Computed values

Calculations on BaHgO₂ [No. 166] with DFT (PBEsol) yield a bulk elastic modulus of 52 GPa.
With DFT (PBE), we obtain for NaCl-type OSr a bulk elastic modulus of 85 GPa. As measured, it has a bulk modulus of 87.3 GPa (298 K, adiabatic).
Calculations on zinc-blende BP [F-43m] with DFT (PBEsol) yield a bulk elastic modulus of 169 GPa. When BP (F-43m) is measured, the bulk modulus is 173 GPa.
With DFT (PBEsol), we obtain for AlBP₂ [No. 115] (-1% strain applied along the [100] axis) a bulk elastic modulus of 118 GPa.
With r2SCAN meta-GGA, we obtain for Ta3Ru2W [P4/mmm] a bulk elastic modulus of 265 GPa.
With DFT (PBEsol), we obtain for Cd₄STe₃ [No. 8] a bulk elastic modulus of 45 GPa.
With DFT (PBEsol), we obtain for rock-salt NaF [Fm-3m] a bulk elastic modulus of 50 GPa. In experiments on it, the bulk modulus is 49 GPa (cubic, 293 K, polycrystal average from single-crystal data).
Calculations on hexagonal CdS (at 6 GPa) with DFT (PBEsol) yield a bulk elastic modulus of 88 GPa. In experiments on CdS (P63mc) at ambient pressure, the bulk modulus is 60.7 GPa.
Calculations on Al₄N₃P [No. 160] with PET-OMat-S (machine-learned potential) yield a bulk elastic modulus of 140 GPa.
With PET-OMAD-S (machine-learned potential), we obtain for rocksalt BrCs a bulk elastic modulus of 12 GPa. Experimentally, BrCs (B2 (CsCl-type), Pm-3m) has a bulk modulus of 15.7 GPa.
Calculations on wurtzite OZn (under biaxial strain of +2% in the (0001) plane) with DFT (PBEsol) yield a bulk elastic modulus of 134 GPa. Experimentally, unstrained OZn (hexagonal, P63mc) has a bulk modulus of 143 GPa (293 K, polycrystal average from single-crystal data).
With LAK, we obtain for Nb [Im-3m] a bulk elastic modulus of 158 GPa. Experiment gives it a bulk modulus of 173.03 GPa (single crystal, from measured elastic constants).
With DFT (PBEsol), we obtain for wurtzite BeO [No. 186] (at 6 GPa) a bulk elastic modulus of 239 GPa. When BeO (wurtzite, P63mc) at ambient pressure is measured, the bulk modulus is 220.1 GPa.
Calculations on L12 AgPt₃ with DFT (PBEsol) yield a bulk elastic modulus of 241 GPa.
Calculations on As₂CaCd₂ [No. 164] with PET-OMAD-S (machine-learned potential) yield a bulk elastic modulus of 54 GPa.
With DFT-LDA, we obtain for B₂NP [No. 156] a bulk elastic modulus of 232 GPa.
With DFT (PBEsol), we obtain for CNbV [No. 119] a bulk elastic modulus of 204 GPa.
With DFT (PBEsol), we obtain for Mg₂O₆SiTi [No. 146] a bulk elastic modulus of 186 GPa.
Calculations on CdIn2 [Fm-3m] with PET-OMAD-S (machine-learned potential) yield a bulk elastic modulus of 39 GPa.
Calculations on AlN₃ScY [No. 156] with PET-OMAD-S (machine-learned potential) yield a bulk elastic modulus of 196 GPa.
With r2SCAN meta-GGA, we obtain for Ga₃Ta [No. 139] (same cell size and shape as TaAl₃) a bulk elastic modulus of 138 GPa.
Calculations on MgLu [R-3m] with DFT (PBEsol) yield a bulk elastic modulus of 48 GPa.
With DFT (PBEsol), we obtain for AsBi₃Y₄ [No. 221] a bulk elastic modulus of 64 GPa.
With DFT (PBEsol), we obtain for NScTi₂ [No. 194] a bulk elastic modulus of 122 GPa.
Calculations on CaGaO [No. 129] with DFT (PBEsol) yield a bulk elastic modulus of 65 GPa.
With DFT (PBE), we obtain for bcc Na a bulk elastic modulus of 8 GPa. Experimentally, Na (Im-3m) has a bulk modulus of 6.8 GPa (experimental value quoted from Kittel's table).
With DFT (PBE), we obtain for GaN₂Y [No. 115] a bulk elastic modulus of 132 GPa.
Calculations on AuPdSbSn [No. 156] with r2SCAN meta-GGA yield a bulk elastic modulus of 100 GPa.
Calculations on InN₂Sc [No. 156] (under biaxial strain of +1.2% in the (0001) plane) with DFT (PBEsol) yield a bulk elastic modulus of 128 GPa.
Calculations on S₂V₃ [No. 155] with PET-OMat-S (machine-learned potential) yield a bulk elastic modulus of 136 GPa.
With optB86b-vdW, we obtain for CsCl-type CaPd a bulk elastic modulus of 62 GPa.
Calculations on HfTiC2 [P4/nmm] with MACE-MPA-0 (machine-learned potential) yield a bulk elastic modulus of 245 GPa.